## GeNiPdSi (No. 31)
MACE-MPA-0 (machine-learned potential) results
E_form: -0.4 eV atom⁻¹

## Hg8SSeTe6 (No. 38)
PBEsol results
E_form: -0.1 eV atom⁻¹

## HfO8W3 (No. 1)
PBEsol results
E_form: -2.2 eV atom⁻¹

## CdZnCl4 (C2/m)
PET-OMat-S (machine-learned potential) results
remark: doubtful: it includes the strain energy of another functional's geometry
E_form: -1.2 eV atom⁻¹

## HgSe (P3221)
MACE-MPA-0 (machine-learned potential) results
E_form: -0.2 eV atom⁻¹
experimental value: HgSe (α, F-43m): formation enthalpy = -57.011 kJ/mol (298 K)

## rhombohedral cesium germanium tribromide (No. 160)
PET-OMat-S (machine-learned potential) results
E_form: -1.3 eV atom⁻¹

## HfSiO4 (hafnium orthosilicate) (No. 69)
SevenNet-0 (machine-learned potential) results
E_form: -3.0 eV atom⁻¹
experimental value: HfSiO4 (I41/amd): formation enthalpy = -2050 kJ/mol, or -3.542 eV/atom (powder, 298 K, drop solution calorimetry)

## Ca3Hg2 (P4/mbm)
PET-OMAD-S (machine-learned potential) results
E_form: -0.5 eV atom⁻¹
experimental value: formation enthalpy = -239 kJ/mol (298 K, Knudsen effusion mass spectrometry)

## Al3InN6Sc2 (No. 8)
PET-OMAD-S (machine-learned potential) results
E_form: -1.2 eV atom⁻¹

## GeMgO6Ti2 (No. 146)
rev-vdW-DF2 results
E_form: -2.8 eV atom⁻¹

## GeSb2Te4 (GST124) (No. 160), two-dimensional crystal, layer count 1
LDA results
E_form: -0.1 eV atom⁻¹

## Al2AsIn2N3 (No. 8)
LDA results
remark: doubtful: it includes the strain energy of another functional's geometry
E_form: -0.6 eV atom⁻¹

## SnPtSe4 (C2/m), sheet, 1 layer
r2SCAN+D3(BJ)-ATM results
E_form: -0.4 eV atom⁻¹

## AlAuNb6 (No. 200)
LDA results
E_form: -0.2 eV atom⁻¹

## Ru2Y5 (No. 15)
PET-OMat-S (machine-learned potential) results
E_form: -0.3 eV atom⁻¹
experimental value: formation enthalpy = -191.1 kJ/mol, or -0.2829 eV/atom (powder, direct synthesis calorimetry at 1473 K)

## AlGaS3 (No. 12)
r²SCAN results
E_form: -1.0 eV atom⁻¹